Within r2SCAN, orthorhombic O4Pb2Si (Pnma) (at 2.5 GPa) is found to have a volume of 14.6 Å³ per atom. In the lab, O4Pb2Si (C2) at ambient pressure shows a volume of 16.01 Å³/atom (diffraction). monoclinic C6H10O6 (C2) (at 6 GPa) was studied in optB86b-vdW, where its calculated band gap equals 3.88 eV.